First-principles data

cesium nickel chloride (CsNiCl3) in #221 was studied in PBE, where its volume equals 24.3 Å³/atom. Experiment gives CsNiCl3 (P63/mmc) a volume of 25.93 Å³/atom (100 K, diffraction).
Within r2SCAN, ReTe2 in Pa-3 is found to have a net magnetic moment of 0.34 μB/atom.
FeIrCl6 in #43 was studied in r2SCAN+U+rVV10, where its net magnetic moment equals 0.00 μB/atom.
ZrNI in P-1 was studied in PBE, where its volume equals 27.8 Å³/atom.
K2PdCl6 in P21/c was studied in PBE, where its formation energy equals -1.20 eV/atom. As measured, K2PdCl6 (Fm-3m) has a formation enthalpy of -1187 kJ/mol (single crystal, 298 K).
Within HSEsol, BaZn2P2 in #139 is found to have a formation energy of -0.80 eV/atom.
Ca3(CN2)Te2 in #12 was studied in DD-RSH-CAM with spin-orbit coupling, where its theoretical excess of the least direct gap over the band gap by DD-RSH-CAM equals 0.05 eV.
Within r2SCAN fit to orders, RbIrTcF6 in #216 (transition: Néel) is found to have a Curie-Weiss temperature by the fit to orders of -94 K and a magnon bandwidth by the fit to orders of 11 meV.
Within r2SCAN, PbLuCuS3 in #63 is found to have an electronic permittivity by r2SCAN of 9.03.
Within PBE, HfVSi in P4/nmm is found to have a density of 8.89 g/cm³, an energy above competing phases of -79 meV/atom, a cohesive energy of 6.18 eV/atom and a states at Fermi level of 0.43 per eV per atom.
Within r2SCAN+rVV10, LiEuAs in #187 is found to have a density of 5.90 g/cm³, an energy above competing phases of 35 meV/atom, a cohesive energy of 3.54 eV/atom and a states at Fermi level of 0.56 per eV per atom.
Ti3Ni3Sb4 in #220 was studied in r2SCAN+rVV10, where its formation energy equals -0.45 eV/atom.
alpha-NaFeO2-type SrHfN2 was studied in r2SCAN+rVV10, where its density equals 8.63 g/cm³, its energy above competing phases equals -90 meV/atom and its cohesive energy equals 6.23 eV/atom.
TaMnSb in #216 was studied in r2SCAN, where its largest atomic moment equals 1.77 μB, its magnetisation equals 0.21 T, its size of the spin polarisation at Fermi level equals 100 % and its lead of parallel spins over the best other order equals 57 meV per magnetic atom.
spinel cobalt(II,III) oxide was studied in r2SCANh, where its band gap by r2SCANh equals 2.64 eV and its excess of the least direct gap over the band gap by r2SCANh equals 0.06 eV.
Within r2SCAN+rVV10, Tl2SiSe3 in #2 is found to have a density of 6.53 g/cm³, an energy above competing phases of -23 meV/atom and a cohesive energy of 3.49 eV/atom. Experiment gives Tl2SiSe3 (P-1) a density of 6.49 g/cm³ (triclinic, X-ray density).
Within r2SCAN+U, RbMnF4 in #55 is found to have a density of 3.86 g/cm³ and an energy above competing phases of 12 meV/atom.
Within r2SCAN, Ti2VC2 in C2/m is found to have a density of 4.90 g/cm³, an energy above competing phases of 74 meV/atom, a cohesive energy of 6.62 eV/atom and a states at Fermi level of 0.48 per eV per atom.
Within r2SCAN+rVV10, BaLaF5 in #15 is found to have a shear modulus of 22 GPa and a Young's modulus of 59 GPa.
D019 YAl3 in P63/mmc was studied in r2SCAN, where its theoretical band gap equals 0.00 eV.
HgMo6Se8 in R-3 was studied in r2SCAN, where its density equals 7.24 g/cm³, its cohesive energy equals 4.18 eV/atom and its states at Fermi level equals 0.432 per eV per atom.
Within r2SCAN, Nb5Pd4P4 in #87 is found to have a formation energy of -0.82 eV/atom.
Within r2SCAN, VWPt2 in P4/mmm is found to have a volume of 14.7 Å³/atom.
NaV3(BO3)2(CO3)2 in #2 was studied in r2SCAN, where its formation energy equals -2.24 eV/atom.